Simulation summary

PW91 predicts that B11 TiAu in P4/nmm has a calculated band gap of 0.0 eV.

DFT-PBEsol predicts that L12 Ni3Ge has a calculated band gap of 0.0 eV.

HSE06@PBE predicts that HgNa2O2 in I4/mmm has a calculated band gap of 3.1 eV.

HSE06@PBE gives cubic Na3SbSe4 (+1.5% equibiaxial strain in (001)) a calculated band gap of 2.0 eV.

DFT-r2SCAN gives MoTa2N3 in P-6 a calculated band gap of 0.0 eV.

When unstrained LaSb (NaCl type, Fm-3m) is measured, the band gap is 0 eV (a metal, no gap). PBE+D3 gives rock-salt LaSb ((001) biaxial strain, ε_∥ = -3%, ε_⊥ = 0) a calculated band gap of 0.0 eV.

In experiments on unstrained SiO2 (quartz, P3121), the band gap is 9.0 eV (approximate). DFT (LDA) gives β-cristobalite SiO2 in I-42d ((001) biaxial strain, ε_∥ = +2%, ε_⊥ = 0) a calculated band gap of 5.5 eV.

B3LYP predicts that La3K2CsS6 in C2/m has a calculated band gap of 4.0 eV.

DFT-HSE06 predicts that Ga2AlP3 in I-4m2 (on the lattice of In2AlP3) has a calculated band gap of 1.9 eV.

DFT-r2SCAN predicts that MgPb3S4 in Pm-3m has a calculated band gap of 0.3 eV.

In the lab, InLiO2 (I41/amd) shows a band gap of 4.0 eV (tetragonal, powder, UV-vis diffuse reflectance). DFT-PBE gives α-LiFeO2-type InLiO2 a calculated band gap of 1.8 eV.

As measured, AlGa2N3 (alloy, P63mc) has a band gap of 4.09 eV (film, photoluminescence peak). GW (G₀W₀@PBE) predicts that AlGa2N3 in I-4m2 (in the unit cell of In2AlN3) has a calculated band gap of 1.9 eV.

Experiment gives unstrained BP (adamantine, F-43m) a band gap of 2.0 eV (300 K). DFT-PBE gives cubic BP (+1% strain applied along the [111] axis) a calculated band gap of 1.2 eV.

DFT-PBEsol predicts that ordered Ge0.5Si0.5O2 in I-4 has a calculated band gap of 4.7 eV.

HSE06@PBE predicts that Li2ClF in P4/mmm has a calculated band gap of 7.9 eV.

DFT-HSE06 gives ordered AlAs0.5Sb0.5 in P-4m2 (-2.4% strain applied along the [001] axis) a calculated band gap of 1.4 eV.